Simulation summary

According to HSE06+D3(BJ), a neutral missing selenium atom (v_Se) in TeSe2 in #5 (24-atom cell, Te-rich) (remark: doubtful: it includes the strain energy of another functional's geometry) has a formation energy of 1.6 eV.
According to r²SCAN, Ga3Al2As3PSb in C2 has a hole effective mass (harmonic mean over directions) of 0.201 m_e and a Ga3Al2P4Sb–Ga3Al2As4Sb mixing energy (Imm2 endmembers as reference) of 3.494 meV atom⁻¹.
At the r²SCAN level, the (11-20) WMo2CrN4 surface in #187 (4.2 Å film) shows a work function φ of 4.2 eV.
At the PET-MAD-S 1.6 (machine-learned potential) level, ordered Fr4HgAs1.5P0.5 in #6 shows a formation energy of -0.5 eV per atom.
At the HSE06+D3(BJ) level, Bi3Te2S in P-3m1 shows a computed E_gap (HOMO-LUMO) of 0.165 eV.
At the r2SCAN+SOC level, the (010) surface of CaCu2GaGe in Imm2 (12.2 Å film) shows a density of states within about 0.2 eV of the Fermi energy of 0.459 states/eV per atom.
At the rev-vdW-DF2 level, a 2D slab of ordered W0.5Mo0.5S0.5Se1.5 in #11 (1 layer) shows a hole effective mass (harmonic mean over directions) of 0.555 m_e.
At the LDA level, MgHf2In3 in #123 (remark: doubtful: it includes the strain energy of another functional's geometry) shows a formation energy of -0.2 eV per atom.
At the r²SCAN level, ordered ZrSe0.25S0.75 in #5 shows a mean atomic volume of 18 Å^3/atom.
According to HSE12s, RuNi3InSi7 in #36 (far pair) has a density of states within about 0.4 eV of the Fermi energy of 0.208 states/eV per atom.
At the GGA-PBEsol level, Zr4CoPd in #124 shows a mean atomic volume of 19 Å^3/atom.
At the rVV10 level, Hf3ZrZn2In5 in Pm shows a density of states within about 0.4 eV of the Fermi energy of 0.452 states/eV per atom.
In experiments on undoped SrNb2O6 (P21/c), the band gap is 4.18 eV (powder, UV-vis diffuse reflectance absorption edge). According to RS-DDH, selenium incorporated on the oxygen sublattice (Se_O) (site 5 of 6) in monoclinic SrNb2O6 (1 in 24) has a computed largest energy gap near the Fermi level of 3.060 eV and a computed E_gap (HOMO-LUMO) of 3.060 eV.
According to r²SCAN, orthorhombic ZnSnN2 in #33 has a m_e* of 0.07 m_e.
At the GGA-PBEsol level, the (101) ordered SrMg0.8Zn0.2 surface in #123 (11.9 Å film) shows a surface formation energy of 0.6 J/m^2.
At the BEEF-vdW level, Ta substituting for Zr in MgZrPtAg in F-43m (1 in 8) (remark: doubtful: it includes the strain energy of another functional's geometry) shows a substitution energy E_sub of 1.4 eV.